{"compound": "ErRh2Si", "space_group": "Cmcm", "system": "no spin", "method": "DFT-PBE", "volume [Å³/atom]": 17.6}
{"compound": "FeMnO5P", "space_group": "C2/c", "method": "r2SCAN+U", "largest atomic moment [μB]": 4.17, "magnetisation [T]": 0.00, "lead of parallel spins over the best other order [meV per magnetic atom]": -117.1}
{"compound": "Be2MgNb2S6", "space_group": "Pm", "method": "DFT-r2SCAN", "density [g/cm³]": 3.77, "energy above competing phases [meV/atom]": 33, "cohesive energy [eV/atom]": 4.96}
{"compound": "O3S", "space_group": "Pna2_1", "method": "r2SCAN+rVV10", "shear modulus [GPa]": 15, "Young's modulus [GPa]": 36}
{"compound": "Br12K4Mn3", "space_group": "I4/m", "method": "DFT-r2SCAN", "calculated band gap [eV]": 0.23}
{"compound": "AcGa2Ru2", "space_group": "I4/mmm", "method": "DFT-r2SCAN", "density [g/cm³]": 9.60, "energy above competing phases [meV/atom]": 0, "cohesive energy [eV/atom]": 4.81, "states at Fermi level [per eV per atom]": 0.71}
{"compound": "AsBrCdHg", "space_group": "P2/m", "method": "r2SCAN+rVV10", "formation energy [eV/atom]": -0.42}
{"compound": "Li2NiSi", "space_group": "F-43m", "method": "DFT-PBE", "magnetic moment [μB/atom]": 0.00}
{"compound": "AuCd3Pt2", "space_group": "P4/mmm", "method": "DFT-r2SCAN", "bulk modulus [GPa]": 137}
{"compound": "B2Ir3Sr", "space_group": "P6/mmm", "method": "DFT-r2SCAN", "formation energy [eV/atom]": -0.57}
{"compound": "CsF4Tl", "space_group": "P2_1/c", "method": "r2SCAN+rVV10", "magnetic moment [μB/atom]": 0.00}
{"compound": "CSb2Ti2", "space_group": "P6_3/mmc", "method": "DFT-PBE", "volume [Å³/atom]": 20.5}
{"compound": "BBe2", "space_group": "P-62m", "method": "DFT-PBE", "formation energy [eV/atom]": 0.16, "expt.": "BBe2 (Fm-3m): formation enthalpy -16.7 kcal/mol (298 K)"}
{"compound": "Ca3CdPb2", "space_group": "Cmmm", "method": "DFT-PBE", "magnetic moment [μB/atom]": 0.00}
{"compound": "AuF2Na", "space_group": "P6_222", "method": "DFT-HSE06", "calculated least direct gap [eV]": 2.74, "density [g/cm³]": 4.35, "energy above competing phases [meV/atom]": 148}
{"compound": "cubic perovskite BRh3Sc", "method": "DFT-r2SCAN", "volume [Å³/atom]": 13.7, "expt.": "volume 13.56 Å³/atom (diffraction)"}
{"compound": "BaGeMg", "space_group": "P-6m2", "method": "DFT-r2SCAN", "magnetic moment [μB/atom]": 0.00}
{"compound": "HLiO", "space_group": "P4/nmm", "method": "rev-vdW-DF2", "calculated excess of a free layer's least direct gap over its band gap [eV]": 0.00, "depth of a free layer's highest filled level below the vacuum's [eV]": 5.27, "step in the vacuum level across a free layer [eV]": 0.00, "calculated excess of a free layer's band gap over the crystal's [eV]": -0.40, "net moment of a free layer [μB per nm²]": 0}
{"compound": "Cd2I6Mn", "space_group": "P-31m", "method": "r2SCAN+rVV10", "volume [Å³/atom]": 35.1}
{"compound": "BaO5PdY2", "space_group": "P4/mbm", "method": "DFT-PBE", "density [g/cm³]": 6.55, "energy above competing phases [meV/atom]": 19, "cohesive energy [eV/atom]": 5.96}
{"compound": "GeNbZr", "space_group": "I4/mmm", "method": "DFT-r2SCAN", "density [g/cm³]": 7.63, "cohesive energy [eV/atom]": 6.11, "states at Fermi level [per eV per atom]": 0.45}
{"compound": "MoN", "space_group": "Pm-3m", "method": "DFT-r2SCAN", "density [g/cm³]": 7.98, "cohesive energy [eV/atom]": 5.65, "states at Fermi level [per eV per atom]": 0.38, "expt.": "MoN (hexagonal): density 9.2 g/cm³ (298 K)"}
{"compound": "Ca2IO3Ru", "space_group": "Cmcm", "method": "r2SCAN+rVV10", "density [g/cm³]": 5.33, "energy above competing phases [meV/atom]": 122, "cohesive energy [eV/atom]": 5.13}
{"compound": "CdMgS2", "space_group": "I-42d", "method": "r2SCAN+rVV10", "formation energy [eV/atom]": -1.21}
{"compound": "Ge4LiMn6Sb2", "space_group": "P6/mmm", "method": "DFT-r2SCAN", "volume [Å³/atom]": 16.4}
{"compound": "ClI2O3S", "space_group": "P-1", "method": "HSE06+D3", "calculated least direct gap [eV]": 1.46, "density [g/cm³]": 3.87}
{"compound": "AsN3S20Cl4", "space_group": "P1", "method": "r2SCAN+D4", "calculated least direct gap [eV]": 1.46}
{"compound": "Au2Cl4Pd", "space_group": "C2/m", "method": "r2SCAN+rVV10", "volume [Å³/atom]": 23.3}
{"compound": "Al2Fe3Ge3", "space_group": "P-1", "method": "DFT-r2SCAN", "calculated band gap [eV]": 0.00}
{"compound": "Cs2CrTiN4", "space_group": "F-43m", "method": "DFT-HSE06", "calculated least direct gap [eV]": 1.19}
{"compound": "Br4Li3Rb", "space_group": "Pmn2_1", "method": "DFT-PBE", "volume [Å³/atom]": 31.1}
{"compound": "Ba3Gd4O9", "space_group": "R3", "method": "DFT-r2SCAN", "density [g/cm³]": 6.94, "energy above competing phases [meV/atom]": 33, "cohesive energy [eV/atom]": 6.34}